a (1 0 0)-oriented RbAuS$_2$ surface [#127] (15.3 Å slab) was studied in HSE06, where its theoretical lowest direct band-gap energy E$_{dir}$ equals 2.304 eV.

Measurements on bulk Ca3N2 (α, anti-bixbyite, Ia-3) find a band gap of 1.55 eV. Within HSE06, a (1 0 0)-oriented Ca$_3$N$_2$ surface [#12] (19.4 Å slab) is found to have a theoretical lowest direct band-gap energy E$_{dir}$ of 1.347 eV.

Within HSE06+D3, a 2D sheet of GaBNP [#12] (1 ML) is found to have a theoretical lowest direct band-gap energy E$_{dir}$ of 3.187 eV.

Within PBEsol, the (010) surface of Hg3SeTe2 [Imm2] (13.6 Å film) is found to have a theoretical lowest direct band-gap energy E$_{dir}$ of 0.158 eV.

A 2D sheet of AsP$_5$ [#8] (number of layers: 2) was studied in r²SCAN+D3(BJ), where its theoretical lowest direct band-gap energy E$_{dir}$ equals 0.742 eV.

Within HSE06, a (100)-oriented film of AgBS$_2$ (thickness t ≈ 13 Å (ordered-cell indices)) is found to have a theoretical lowest direct band-gap energy E$_{dir}$ of 2.414 eV.

A 2D sheet of ordered In$_{0.75}$Ga$_{0.25}$Se [#8] (1 ML) was studied in LDA, where its theoretical lowest direct band-gap energy E$_{dir}$ equals 1.502 eV.

a (1 0 0)-oriented ordered HgSe$_{0.5}$Te$_{0.5}$ surface [#115] (15.7 Å slab) was studied in PBEsol (remark: doubtful: the gap is so narrow that the bands may be crossed or inverted), where its theoretical lowest direct band-gap energy E$_{dir}$ equals 0.043 eV.

USb$_2$O$_6$ [#12] was studied in HSE06+D3(BJ), where its theoretical lowest direct band-gap energy E$_{dir}$ equals 2.621 eV and its directionally averaged hole effective mass (harmonic mean) equals 0.797 m0.

a (1 1 0)-oriented FrTlCl$_3$ surface [#225] (15.6 Å slab) was studied in HSE06, where its theoretical lowest direct band-gap energy E$_{dir}$ equals 2.397 eV.

Experiment gives bulk YTaN2O (alloy, Pnma) a band gap of 2.1 eV (diffuse reflectance). Within LDA, the (010) surface of YTaN2O [Pmc21] (18.4 Å film) is found to have a theoretical lowest direct band-gap energy E$_{dir}$ of 2.357 eV.

Within r²SCAN, the (100) surface of Zn2SnGeAs4 [I-4] (11.5 Å film) is found to have a theoretical lowest direct band-gap energy E$_{dir}$ of 0.768 eV.

Measurements on bulk Cd0.8Hg0.2Te (alloy, F-43m) find a band gap of 1.05 eV (300 K, optical transmission). a (0 1 0)-oriented ordered Cd$_{0.8}$Hg$_{0.2}$Te surface [#8] (9.2 Å slab) was studied in WC, where its theoretical lowest direct band-gap energy E$_{dir}$ equals 1.364 eV.

The (010) surface of Cd2HgTe3 [Imm2] (20.7 Å film) was studied in HSE06, where its theoretical lowest direct band-gap energy E$_{dir}$ equals 1.309 eV.

a (1 1 0)-oriented Ca$_3$Al$_2$Ge$_4$ surface [#12] (3.8 Å slab) was studied in HSE06, where its theoretical lowest direct band-gap energy E$_{dir}$ equals 0.601 eV.

a (0 1 0)-oriented BaLaCuS$_3$ surface [#11] (4.1 Å slab) was studied in HSE12s, where its theoretical lowest direct band-gap energy E$_{dir}$ equals 2.795 eV.

a (0 0 1)-oriented Ca$_3$TaN$_3$ surface [#63] (10.2 Å slab) was studied in HSE06, where its theoretical lowest direct band-gap energy E$_{dir}$ equals 1.136 eV.

a (1 0 0)-oriented orthorhombic perovskite YInO$_3$ surface (5.8 Å slab) was studied in HISS, where its theoretical lowest direct band-gap energy E$_{dir}$ equals 4.116 eV.

Within HSE06+D3, InGaSSe [#156] is found to have a theoretical lowest direct band-gap energy E$_{dir}$ of 1.522 eV and a directionally averaged hole effective mass (harmonic mean) of 0.429 m0.

Al$_3$B$_2$P$_4$As [#8] was studied in r²SCAN, where its theoretical lowest direct band-gap energy E$_{dir}$ equals 1.019 eV.

Within HISS, a (0 1 0)-oriented InBiS$_2$ surface [#12] (5.6 Å slab) is found to have a theoretical lowest direct band-gap energy E$_{dir}$ of 1.534 eV.

A 2D sheet of ScSCl [#59] (number of layers: 3) was studied in LDA, where its theoretical lowest direct band-gap energy E$_{dir}$ equals 1.891 eV.

a (0 1 0)-oriented CoPS surface [#14] (5.3 Å slab) was studied in HSE06, where its theoretical lowest direct band-gap energy E$_{dir}$ equals 1.256 eV.

The (100) surface of Na4LiI5 [Immm] (6.7 Å film) was studied in HSE12, where its theoretical lowest direct band-gap energy E$_{dir}$ equals 4.224 eV.

Within HSE06, a (1 0 0)-oriented IrSbAs surface [#14] (11.6 Å slab) is found to have a theoretical lowest direct band-gap energy E$_{dir}$ of 0.510 eV.

Within PBEsol, a (1 1 0)-oriented Rb$_2$PdF$_3$Cl surface [#38] (7.1 Å slab) is found to have a theoretical lowest direct band-gap energy E$_{dir}$ of 1.866 eV.

LuCuO$_3$ [#62] was studied in r²SCAN+D3(BJ)-ATM, where its theoretical lowest direct band-gap energy E$_{dir}$ equals 0.480 eV.

a (1 0 0)-oriented FrLiPo surface [#129] (12.9 Å slab) was studied in PBEsol, where its theoretical lowest direct band-gap energy E$_{dir}$ equals 1.312 eV.

The (100) surface of Cd2Hg2ZnS5 [I-4m2] (8.1 Å film) was studied in rev-vdW-DF2, where its theoretical lowest direct band-gap energy E$_{dir}$ equals 1.115 eV.

Within HSE06, a (1 1 0)-oriented B$_2$CS surface [#122] (8.8 Å slab) is found to have a theoretical lowest direct band-gap energy E$_{dir}$ of 2.204 eV.

Hf3PtSe8 [C2/m] was studied in HISS, where its theoretical lowest direct band-gap energy E$_{dir}$ equals 1.414 eV and its directionally averaged hole effective mass (harmonic mean) equals 0.328 m0.

As measured, bulk LiBr (rock salt, Fm-3m) has a band gap of 7.6 eV (mostly low-temperature values). Within HSE06, a (10$\bar{1}$0)-oriented wurtzite LiBr surface (14.3 Å slab) is found to have a theoretical lowest direct band-gap energy E$_{dir}$ of 6.018 eV.